| formula | space group | functional | V/N [Å^3/atom] | experimental value |
|---|---|---|---|---|
| Ge$_{2}$Si$_{3}$Se$_{5}$ | C2, No. 5 | r2SCAN+rVV10 | 25.2 | - |
| PmTaBr$_{8}$ | P$\bar{1}$, No. 2 | r2SCAN+rVV10 | 33.4 | - |
| Sr$_{5}$P$_{2}$O$_{2}$ | P4/nmm, No. 129 | r2SCAN meta-GGA | 24.8 | - |
| Ca$_{4}$P$_{2}$Te | Pnma, No. 62 | r2SCAN meta-GGA | 28.0 | - |
| potassium trichlorocuprate(II) | Ibam, No. 72 | r2SCAN+U | 23.8 | KCuCl3 (P21/c): volume = 24.06 Å³/atom (diffraction) |
| Y3GeTaCl5 | P21/m | r2SCAN+rVV10 | 23.1 | - |
| Mo$_{3}$Co$_{4}$Si$_{5}$ | Pmm2, No. 25 | r2SCAN meta-GGA | 11.9 | - |
| BaNiAlSi2 | R-3m | r2SCAN meta-GGA | 20.1 | - |
| Sr$_{2}$InAlO$_{5}$ | I4/mmm, No. 139 | r2SCAN meta-GGA | 14.8 | - |
| CoZrRuO6 | Pna21 | r2SCAN+U | 10.3 | - |
| N2SeS2Cl | Pbca | HSE06+D3 | 19.6 | - |
| MgTi3O6 | R-3 | r2SCAN meta-GGA | 10.4 | - |